- Ni₂Co₃Ru (space group Amm2): PBEsol volume per atom 10.9 Å³/atom
- Hf₆C₂B (space group P-31m), P-31m-ordered, unlike-pair fraction 33%: MS0 D(E) averaged from about 0.4 eV below to about 0.4 eV above EF 0.715 states/eV per atom
- NbGd₃O₇ (space group C222₁): TM net magnetization 1.91 μB per atom
- VNdO₃ (space group Pm-3m): PBEsol volume per atom 11.0 Å³/atom [observed: volume = 11.77 Å³/atom (diffraction)]